Computed values

At the r2SCAN meta-GGA level, NaCdPO4 (sodium cadmium phosphate) in I-4, #82 shows a lowest q = 0 optical phonon frequency ν_opt (minus sign if imaginary) of 102.8 cm-1, an average high-frequency dielectric constant of 2.455, a mean long-wavelength refractive index of 1.567 and a Δn (ne − no) of 0.001.
At the HSE06 hybrid DFT level, ZrTiTa2Si2 in P4mm, #99 shows a calculated electronic band gap of 0.00 eV.
According to HSE06 hybrid DFT, CaTi2N3 in Immm, #71 has a lowest q = 0 optical phonon frequency ν_opt (minus sign if imaginary) of 144.3 cm-1.
At the DFT-LDA level, Al4La in I4/mmm, #139 shows a mean atomic volume of 20.3 Å³ per atom.
According to r²SCAN+SOC, AlTlBi2 in I-42d has a mean density of states in a window of roughly ±0.2 eV centred on EF of 0.135 states/eV per atom.
At the PBEsol+SOC level, Ta2W3Mn in R-3m shows a mean density of states in a window of roughly ±0.2 eV centred on EF of 1.077 states/eV per atom, a largest atomic spin magnetic moment of 0.983 Bohr magnetons and a largest magnitude of the atomic orbital moment μL of 0.081 Bohr magnetons.
According to DFT-LDA, In2PbBr6 in R3, #146 has a lowest q = 0 optical phonon frequency ν_opt (minus sign if imaginary) of 29.83 cm-1.
According to HSE06 hybrid DFT, Sr3CaS2O2 in Cmmm, #65 (remark: doubtful: it includes the strain energy of another functional's geometry) has a formation energy referenced to the Cmmm phases of Sr3CaO4 and Sr3CaS4 of 281.4 meV/atom.
According to r2SCAN meta-GGA, WV2TaC4 in Pmm2, #25 has a mean atomic volume of 9.9 Å³ per atom.
According to DFT (PBEsol), SiGeO4 in P1, #1 (remark: without LO-TO splitting) has a highest optical phonon frequency at Γ of 1086 cm-1.
According to DFT-LDA, MoRu2Si in P4/mmm has a lowest q = 0 optical phonon frequency ν_opt (minus sign if imaginary) of 143.8 cm-1.
According to DFT (PBEsol), Ga2In2As2PSb in P2 has a G_Hill of 31.14 GPa, a VRH Young's modulus of 79.50 GPa, a νH of 0.277, an empirically estimated Vickers hardness of 4.702 GPa, a longitudinal wave speed cL in a polycrystal of 4.345 km/s and a transverse wave speed cT in a polycrystalline solid of 2.414 km/s.
According to DFT-LDA, Ca2PdAl3 in R-3m, #166 has an enthalpy of formation of -0.59 eV atom⁻¹.
According to HSE06 hybrid DFT, HfNbC in Fmmm, #69 has a calculated electronic band gap of 0.00 eV.
According to r²SCAN+D3(BJ)-ATM, Ag2InF5 in Immm has a CBM effective mass of 0.49 m0.
At the DFT (PBEsol) level, MgCd3Zr4Zn4 in I4mm, #107 shows an incompressibility of 84 GPa.
According to vdW-DF3-opt2, GeSe2 (germanium diselenide) in P-3m1, #164 (remark: doubtful) has a mean density of states in a window of roughly ±0.4 eV centred on EF of 0.379 states/eV per atom.
At the HSE06+D3 level, rhombohedral tungsten disulfide (sheared by +6.75% between the [11-20] and [0001] axes) shows a nearest-neighbor distance averaged over all atoms of 2.389 Å, a distance from tungsten to the closest atom in its first coordination shell of 2.388 Å and a maximum first-shell bond length around tungsten of 2.393 Å.
According to SevenNet-0 (machine-learned potential), SrThCl6 in R-3, #148 (sheared by +1.5% between the [11-20] and [0001] axes) (remark: doubtful: it relaxed to a cell whose proportions differ from the given one's by over 8%) has an E(ε) − E(0) of 0.141 meV/atom and a τ of 0.085 GPa.
According to r2SCAN meta-GGA, ZrWIr6 in P-6m2, #187 has a room-temperature resistivity of 11.0 micro-ohm cm.
According to DFT (PBEsol), B2 RhAl in Pm-3m (-3% biaxial strain in the (110) plane, other dimensions held) has a mean density of states in a window of roughly ±0.2 eV centred on EF of 0.262 states/eV per atom, a mean magnitude of the group velocity on the Fermi surface of 5.755 10⁵ m/s, an E(ε) − E(0) of 40.78 meV/atom and a mean biaxial stress (tension positive) of -18.03 GPa.
According to BEEF-vdW, InHCl2 in R-3m, #166 has a calculated smallest valence-to-conduction band gap at the same k-point of 3.499 eV.
According to PET-MAD-S 1.6 (machine-learned potential), Al6P5As in P-4m2, #115 has a G_Hill of 46.32 GPa, a VRH Young's modulus of 115.8 GPa, a second-order elastic constant C11 of 148.2 GPa, a second-order elastic constant C12 of 26.98 GPa, a second-order elastic constant C13 of 56.64 GPa and a second-order elastic constant C33 of 118.8 GPa.
At the DFT-LDA level, In2Ga2Se3Te in Cm, #8 (+2% (100) biaxial strain, out-of-plane dimension fixed) shows an E(ε) − E(0) of 6.693 meV/atom and a mean biaxial stress (tension positive) of 1.873 GPa.
According to r2SCAN meta-GGA, Cd2HgMgS4 in Pmm2 has a mean atomic volume of 24.8 Å³ per atom.
According to HSE03, CoNi5 in P-62m, #189 (at the lattice parameters of CoPd5) has a calculated electronic band gap of 0.00 eV.
At the PBE0-1/3 level, InAl2NP2 in Imm2, #44 (biaxial ε∥ = +1.5%, (001) plane) shows a calculated smallest valence-to-conduction band gap at the same k-point of 2.959 eV.
According to HSE06 hybrid DFT, Mg6HgO7 in I4/mmm, #139 has a mean density of states in a window of roughly ±0.4 eV centred on EF of 0.013 states/eV per atom.
At the DFT-LDA level, Ga2B4N3P3 in C222, #21 shows a mean atomic volume of 10.2 Å³ per atom.
Experiment gives GaS (3-layer polytype, R3m) a band gap of 2.53 eV (nanostructure, optical). At the TASK level, GaS (gallium(II) sulfide) in R3m, #160 shows a calculated electronic band gap of 2.53 eV.
According to PET-OMAD-S (machine-learned potential), Y2SiGe3 in C2221 has an incompressibility of 78 GPa.
At the PET-OMat-S+D3(BJ) (machine-learned potential) level, NaLi2LaP2 in P-3m1 shows a mean atomic volume of 18.1 Å³ per atom.